Simulation summary

| Formula | Space group | Case | experiment | Functional | Remark | Result |
|---|---|---|---|---|---|---|
| CaMnBi2 | P4/nmm | - | ordered moment = 3.73 μB (for Mn, at 10 K, by neutron diffraction, on a powder) | PW91 | not the ground state | average DOS within approximately ±0.2 eV of the Fermi level 0.665 states/eV per atom; spin polarization near the Fermi level -9.92 %; largest on-site spin moment 3.420 μ_B |
| BiMn2O6Sb | No. 146 | - | - | r2SCAN | - | largest on-site spin moment 3.884 μ_B |
| Lu2SSe2 | No. 187 | - | - | r2SCAN | doubtful: it includes the strain energy of another functional's geometry | formation energy from the elements -1.90 eV atom⁻¹ |
| WSeTe | - | sheet, +1% uniaxial strain along a shortest lattice vector | - | PBE | - | electron affinity (EA) 3.41 eV |
| strontium cerium oxide | No. 156 | biaxially strained by -4.5% in the (0001) plane | - | SevenNet-0 (machine-learned potential) | - | strain energy 48.62 meV atom⁻¹; half-trace of the in-plane stress tensor (compression negative) -11.70 GPa |
| Cd3Y | No. 225 | under 3 GPa | - | rSCAN | - | average DOS within approximately ±0.2 eV of the Fermi level 0.293 states/eV per atom; average Fermi velocity 9.163 10⁵ m/s |
| Ba2SrSn3O9 | P4/mmm | - | - | MACE-MPA-0 (machine-learned potential) | - | V/N 14.4 Å³ per atom |
| h-boron nitride | - | biaxially strained by -1% in the (0001) plane | - | LDA | doubtful | harmonic mean of the directional hole effective masses 1.071 m₀ |